Calculated properties

In the lab, unstrained SnS2 (4-layer polytype, P63mc) shows a band gap of 2.22 eV (optical absorption).
Task: estimate the DD-r2SCANH result for 4H-SnS2 in P63mc, hexagonal (+2% uniaxial strain along [11-20]).
Answer: computed band-gap energy 2.32 eV

Q: What does PBE0 give for RaAg2SiS4 in I222 (on the lattice of RaAg2SiSe4)?
A: The computed band-gap energy is 2.73 eV.

Task: estimate the PBEsol+DMFT result for ScBiRu2O6 in C2/m.
Answer: computed band-gap energy 0.00 eV

Task: estimate the GGA-PBEsol result for InGa2Se4 in P-42m, tetragonal (+2.4% biaxial strain in the (100) plane, other dimensions held).
Answer: computed band-gap energy 0.00 eV

Task: estimate the evGW0@r2SCAN result for C6H4BrNO in P21, monoclinic.
Answer: computed band-gap energy 2.62 eV

Task: estimate the RS-DDH result for K3CrO8 in I-42m, tetragonal.
Answer: computed band-gap energy 5.41 eV

Q: What does rSCAN give for TiWNiAl5 in P2, monoclinic (+1.5% uniaxial strain along [010])?
A: The computed band-gap energy is 0.00 eV.

Task: estimate the r2SCAN+D3(BJ) result for MoClI3 in P63mc, hexagonal.
Answer: computed band-gap energy 0.83 eV

Task: estimate the vdW-DF-C09 result for BaYAlO4 in Imma, orthorhombic.
Answer: computed band-gap energy 2.24 eV

Q: What does HSE06+D3(BJ) give for Ti3PtS8 in R-3m (at 1.5 GPa)?
A: The computed band-gap energy is 0.68 eV.

Task: estimate the GGA-PBEsol result for Sr4SbNBr2 in P21/m, monoclinic.
Answer: computed band-gap energy 0.35 eV

Q: What does TPSS give for Ni2CuGa in P4/mmm, tetragonal?
A: The computed band-gap energy is 0.00 eV.

Experiment gives MgGeO3 (Pbca) at ambient pressure an optical gap of 5.68 eV (polycrystal, 295 K, diffuse reflectance).
Task: estimate the HSE result for post-perovskite MgGeO3 in Cmcm, orthorhombic (at 2 GPa).
Answer: computed band-gap energy 4.92 eV

Q: What does HSE give for LaPt2Zn2 in I4/mmm, tetragonal?
A: The computed band-gap energy is 0.00 eV.

When unstrained Ca3GeO (Imma) is measured, the band gap is 0.8 eV (powder, diffuse reflectance).
Task: estimate the HSE result for Ca3GeO in Imma (+2.25% uniaxial strain along [010], other dimensions held).
Answer: computed band-gap energy 0.55 eV

Q: What does HSE06+D3(BJ) give for CH7N7O4 in Pc, monoclinic?
A: The computed band-gap energy is 3.76 eV.

Task: estimate the SCAN result for FrKGaAgCl6 in F-43m, cubic (on the lattice of FrKScAgCl6).
Answer: computed band-gap energy 1.46 eV

Q: What does SOGGA11-X give for LaSbO4 in I41/a, tetragonal?
A: The computed band-gap energy is 6.82 eV.

Q: What does r²SCAN give for NiAgAl4 in P4/mmm?
A: The computed band-gap energy is 0.00 eV.

In the lab, unstrained Ta3Pb (Pm-3n) shows a band gap of 0 eV (a metal, no gap).
Q: What does HSE give for Ta3Pb in I-42m, tetragonal (-3% biaxial strain in the (110) plane)?
A: The computed band-gap energy is 0.00 eV.

Q: What does r²SCAN give for Al3Se2S in Immm, orthorhombic?
A: The computed band-gap energy is 0.00 eV.

Task: estimate the PBE0 result for LaGaSe2 in Cm, monoclinic.
Answer: computed band-gap energy 1.53 eV

Task: estimate the GW (G₀W₀@r2SCAN) result for CH4N2Se in P4/nmm, tetragonal (at 2 GPa).
Answer: computed band-gap energy 6.36 eV

Task: estimate the rMS-RPBEl result for La6Mn2InGaS14 in P3, trigonal (spins ferromagnetic).
Answer: computed band-gap energy 1.31 eV